First-principles data

formula  symmetry  system  theory  remark  result  measured
stishovite (silica)  P4_2/mnm  -  HSE06@PBE  -  computed widest gap near the Fermi level 7.150 eV; computed gap between filled and empty levels 7.150 eV  optical gap = 8.75 eV (single crystal, 290 K, optical absorption threshold)
KLaTi2O6  P4/mmm  neutral K vacancy, 40-atom cell  PBEsol  doubtful  net spin moment of the cell 0.273 μB; largest spin moment on one atom 0.022 μB  -
intermetallic Mn2CuAl  Pmmm  (110) surface plane, film thickness 6.4 Å  PBEsol  -  net magnetic moment 1.62 μB/atom  -
CoPdGeSi  P2_1  (100) surface plane, film thickness 14.1 Å  PBE  -  work function 4.52 eV  -
Hf2ZrTiO8  I-42m  neutral Hf vacancy, 24-atom cell  PBE  -  computed widest gap near the Fermi level 2.727 eV; computed gap between filled and empty levels 0.329 eV  -
CoNiSi4  P4/mmm  (101) surface, 12.3 Å film  PBE  -  density of states within about 0.2 eV of the Fermi level 0.258 states/eV per atom  -
ordered Mg0.5Cd0.5O  P4/mmm  -  PBE+D3(BJ)  -  elastic Debye temperature 505.4 K  -
L10 NiFe  -  -  PBEsol  -  density of states within about 0.2 eV of the Fermi level 0.627 states/eV per atom; mean Fermi velocity 4.505 10⁵ m/s; spin polarisation near the Fermi level -30.32 %; largest spin moment on one atom 2.522 μB  NiFe (alloy, Fm-3m): ordered moment = 2.6 μB (for Fe, neutron diffuse scattering)
intermetallic Mn6SnBi  P-6m2  neutral vacant Mn site (10-fold site), supercell size: 24 atoms  r2SCAN  -  density of states within about 0.4 eV of the Fermi level 0.850 states/eV per atom; spin polarisation near the Fermi level -21.33 %; net spin moment of the cell 54.69 μB; largest spin moment on one atom 3.506 μB  -
Sc2CN  P4/mmm  (110) surface, 4.6 Å film  PBE  -  surface energy 1.21 J/m2  -
SnSeS  P1  nanosheet, number of layers: 2  revPBE+D3(BJ)  doubtful  ionization energy 6.26 eV  -
MgHgSe2  P3m1  Sb substituting for Se (next to 1 Hg and 3 Mg), 5.56% Sb  PBE0  -  computed gap between filled and empty levels 1.239 eV; net spin moment of the cell 1 μB; largest spin moment on one atom 0.277 μB  -
platinum palladium ruthenium silicide (PtPdRu2Si4)  Pm  substitutional Zn on the Ru site (site 2 of 2), doped with 12.5% zinc  PBE  -  lattice constant a 5.647 Å; lattice constant b 3.198 Å; lattice constant c 6.378 Å; mean distance from the doped site to its 6 nearest neighbours 2.588 Å; change in volume per atom 0.910 %  -
orthorhombic calcium hydride  -  (100) surface plane, film thickness 8.9 Å  r2SCAN+D4  -  surface energy 0.69 J/m2  -
iron (Fe)  Fm-3m  (001) surface plane, film thickness 18.7 Å  LDA  doubtful  surface energy 4.16 J/m2  Fe (phase not stated): mean surface energy = 2.1 J/m² (generally measured just below melting point)
iron cobalt fluoride (FeCoF4)  Cmmm  -  PBE  doubtful: the moment doesn't fit the electron count, so bands are partly filled on this k-mesh  largest spin moment on one atom 3.631 μB  -